Compound & Symmetry & System & Theory & Remark & Result & experiment \\
\hline
cubic TiBaO$_{3}$ & Pm$\bar{3}$m & - & DFT-PBEsol & - & VRH Poisson's ratio 0.234; isotropic aggregate V$_{P}$ 7.363 km s⁻¹; aggregate shear-wave velocity V$_{S}$ 4.341 km s⁻¹; Θ$_{D}$ (elastic) 616.5 K & TiBaO3 (P4mm): Poisson's ratio 0.3 (ceramic, approximate value), longitudinal speed of sound 5.5 km/s, transverse speed of sound 3.03 km/s (density 5.5 g/cm3) \\
rhombohedral Bi & R$\bar{3}$m & +3% uniaxial strain along [1-100], other dimensions held & DFT-PBEsol & - & energy relative to the unstrained structure 6.773 meV per atom; uniaxial normal stress (compression negative) 2.183 GPa & - \\
SnTaSe$_{4}$ & P2/m & - & r2SCAN+D3(BJ) & - & mean distance between the tin site and the 6 closest atoms 2.742 Å & - \\
NiPt$_{2}$Fe & Pmmm & +2.4% uniaxial strain along [001], other dimensions held & DFT-PBE & - & magnetic moment per atom 1.08 μ_B/atom & - \\
AlRbO$_{2}$ & Fd$\bar{3}$m & -1.5% biaxial strain in the (110) plane & HSE06@PBE & - & calculated min. direct gap 5.050 eV & - \\
NbTaO$_{5}$ & P2/m & +2.25% shear strain between [001] and [010] & DFT-r2SCAN & - & direction-averaged hole mass m$_{h}$ (harmonic mean) 1.727 m_0; energy relative to the unstrained structure 0.695 meV per atom; tangential stress 1.059 GPa & - \\
ZrSe2 & - & sheet, -1.2% uniaxial strain along a shortest lattice vector & PBE0@PBE & - & ionisation energy 6.18 eV & - \\
AlInN$_{2}$ & I$\bar{4}$2d & - & PET-OMat-S (machine-learned potential) & - & mean atomic volume 13.1 Å³ per atom & - \\
orthorhombic CoFeTe2 & Imm2 & +1.2% biaxial strain parallel to (001) & DFT-PBEsol & - & magnetic moment per atom 0.38 μ_B/atom & - \\
α-Si$_{3}$N$_{4}$ & - & -2.25% biaxial strain in the (0001) plane & DFT-PBE & - & ε$_{zz}$ (z normal to the (0001) plane) 1.334 % & - \\
TaNbO4 & Pmn21 & - & DFT-r2SCAN & - & density of states within about 0.4 eV of the Fermi energy 0.382 states/eV per atom & - \\
fcc Ru & - & - & DFT (LDA) & - & single-crystal elastic constant C44 286.2 GPa; VRH Poisson's ratio 0.251; isotropic aggregate V$_{P}$ 7.138 km s⁻¹; aggregate shear-wave velocity V$_{S}$ 4.116 km s⁻¹; Θ$_{D}$ (elastic) 576.6 K & Ru (P63/mmc): Debye temperature 555 K (compiled low-temperature limit); Ru (hcp, P63/mmc): Poisson's ratio 0.25, longitudinal speed of sound 6530 m/s (293 K), transverse speed of sound 3740 m/s \\
PbCdSe$_{2}$ & R$\bar{3}$m & - & DFT-PBE & - & ΔH$_{f}$ -0.52 eV/atom & - \\
ZnSnCd$_{2}$O$_{4}$ & Pm & - & TPSS & doubtful: it includes the strain energy of another functional's geometry & ΔH$_{f}$ -1.13 eV/atom & - \\
AlN & Pa$\bar{3}$ & - & DFT (LDA) & - & energy relative to wurtzite 406.5 meV per atom & - \\
V$_{2}$LiNaO$_{4}$ & P$\bar{3}$m1 & - & PET-MAD-S 1.6 (machine-learned potential) & - & bulk modulus K 167 GPa & - \\